Simulation summary

1. ZrSnSe4 (space group No. 36), sheet, 3 layers: HSE06+D3(BJ) calculated E_g 1.17 eV
2. KH3Cu2P2O8F2 (space group C2/m), neutral F interstitial, 36-atom cell: DD-RSH-CAM (remark: doubtful: the moment doesn't fit the electron count, so bands are partly filled on this k-mesh) calculated largest E_g near the Fermi energy 6.660 eV, calculated gap between the highest occupied and lowest unoccupied levels 0.000 eV, total spin magnetic moment of the cell 2 Bohr magnetons, maximum spin magnetic moment on a single atom 0.973 Bohr magnetons
3. HoB12 (space group No. 225): LDA+U+SOC magnetization M 0.29 μ_B/atom
4. ZrSSe (space group Pmn21), sheet, 1 layer: r2SCAN+D3(BJ) conduction-band effective mass 0.69 m_0
5. Mo3CoNi2Si3 (space group No. 44), (100) slab, 7.4 Å film: r²SCAN N(E) within ~0.2 eV of E_F 0.704 states/eV per atom
6. LuLaO2 (space group No. 166), (11-20) slab, 5.1 Å film: SG4 (remark: doubtful: it includes the strain energy of another functional's geometry) γ_surf 1.58 J/m²
7. Ta2NbSiC4 (space group P3m1): PET-MAD-S 1.6 (machine-learned potential) (remark: without LO-TO splitting) ω_max(Γ) 804 1/cm
8. hexagonal Gd2O2S (space group P-3m1), (11-20) surface, 5.7 Å film: CHGNet 0.3.0 (machine-learned potential) γ_surf 0.84 J/m²
9. Au4Cu4In (space group No. 87), (100) slab, 16.1 Å film: PBEsol (remark: doubtful) N(E) within ~0.2 eV of E_F 0.325 states/eV per atom
10. Ca2IrRhZn4 (space group No. 38): PBEsol N(E) within ~0.4 eV of E_F 0.428 states/eV per atom, highest Γ-point phonon frequency of the simulation cell 216.2 1/cm
11. TlNbOBr4 (space group No. 5), sheet, 2 layers: r²SCAN direction-averaged hole mass m_h (harmonic mean) 0.547 m_0
12. Ir4Ni4Pd (space group No. 139): optB86b-vdW+SOC calculated E_g 0.00 eV
13. SrPtZn (space group No. 187), (11-20) slab, 6.5 Å film: HSE06 N(E) within ~0.2 eV of E_F 0.330 states/eV per atom
14. Cu2HgSnS4 (space group I-42m), Ti substituting for Sn, 1 in 4: HISS calculated largest E_g near the Fermi energy 1.744 eV, calculated gap between the highest occupied and lowest unoccupied levels 1.744 eV; vs experiment: undoped Cu2HgSnS4 (I-42m): band gap = 0.83 eV (powder, UV/Vis/NIR diffuse reflectance)
15. HfSn2SiO8 (space group No. 71), (010) slab, 9.8 Å film: HSE06 γ_surf 1.03 J/m²
16. AgMnO4 (space group P21/c), (010) surface, 8.3 Å film: PBEsol+U (remark: doubtful: it includes the strain energy of another functional's geometry) γ_surf 0.31 J/m²
17. CoPdNiSi6 (space group P3m1): r²SCAN (remark: doubtful) N(E) within ~0.4 eV of E_F 0.177 states/eV per atom
18. Ta3W4Mo2 (space group No. 164), (0001) slab, 16.5 Å film: SCAN+rVV10 N(E) within ~0.2 eV of E_F 0.644 states/eV per atom
19. NpAl3 (space group No. 221), neutral point defect Vac_{Al}, 32-atom cell, Al-rich: PET-OMat-S (machine-learned potential) E_form 1.81 eV
20. K2MnF6 (space group No. 225), point defect Sr_{K}, 1 in 8: SOGGA11 total spin magnetic moment of the cell 11 Bohr magnetons, maximum spin magnetic moment on a single atom 2.482 Bohr magnetons
21. Co4PdNi (space group No. 187), (11-20) slab, 7.6 Å film: PBEsol magnetization M 1.33 μ_B/atom
22. LaCu4AsP2 (space group No. 129), neutral point defect Cu_{i}, 32-atom cell: r²SCAN N(E) within ~0.4 eV of E_F 0.145 states/eV per atom
23. SrPd5Bi2, (001) film, about 12 Å thick (on the ordered crystal's own axes): AM05 N(E) within ~0.2 eV of E_F 0.643 states/eV per atom
24. Y3Sc5N8 (space group Cm), C substituting for N (site 4 of 8), 1 in 16: r2SCAN+SOC (remark: doubtful: it includes the strain energy of another functional's geometry) ΔE_sub 4.17 eV
25. chalcopyrite CuBSe2 (space group I-42d), (110) surface, 5.6 Å film: r²SCAN γ_surf 0.30 J/m²
26. MnIr2Co (space group No. 119), (100) slab, 7.3 Å film: r²SCAN magnetization M 1.40 μ_B/atom
27. MgAuP (space group No. 156), (11-20) slab, 4.1 Å film: r²SCAN CBM depth below vacuum 4.07 eV
28. BaCaIrGa (space group No. 160), (11-20) slab, 8.6 Å film: r²SCAN vacuum work function 2.72 eV
29. RhPd (space group No. 164), (10-10) slab, 9.4 Å film: LDA vacuum work function 5.33 eV
30. La2AgAuSi2 (space group No. 12): r²SCAN V/N 23.5 Å3/atom
31. MgCoO3 (space group R-3): SCAN+rVV10 maximum spin magnetic moment on a single atom 0.599 Bohr magnetons
32. Ba2ZnS3 (space group Pnma), neutral S vacancy (site 2 of 3), 48-atom cell: HSE06 calculated largest E_g near the Fermi energy 1.450 eV, calculated gap between the highest occupied and lowest unoccupied levels 0.634 eV; vs experiment: undoped Ba2ZnS3 (Pnma): band gap = 3.18 eV (powder, optical absorption spectrum)